| Formula | Space group | Case | Theory | Volume [Å³ per atom] | lab value |
|---|---|---|---|---|---|
| Ca₄HIP₂ | R3̄m | - | DFT-PBEsol | 24.6 | - |
| O₈P₂SrZr | P3̄ | - | DFT-PBEsol | 14.0 | - |
| CH₂ClF (chlorofluoromethane) | P2₁ | at 1 gigapascals | rVV10 | 11.8 | CH2ClF (P21) at ambient pressure: volume = 13.39 Å³/atom (30 K, diffraction) |
| SiC (silicon carbide) | Imm2 | at 8 gigapascals | WC | 11.0 | SiC (R3m) at ambient pressure: volume = 10.33 Å³/atom (diffraction) |
| AgSn₂ | Fm3̄m | +0.8% (111) biaxial strain | DFT-HSE06 | 25.6 | - |
| ordered Si₀.₅Ge₀.₅ | Pmma | - | vdW-DF-cx | 22.0 | - |
| La₃Li₄LuO₄ | I4mm | - | DFT-PBEsol | 23.0 | - |
| Cu₃Hf₂Rh | P4mm | at 8 gigapascals | DFT-r2SCAN | 14.5 | - |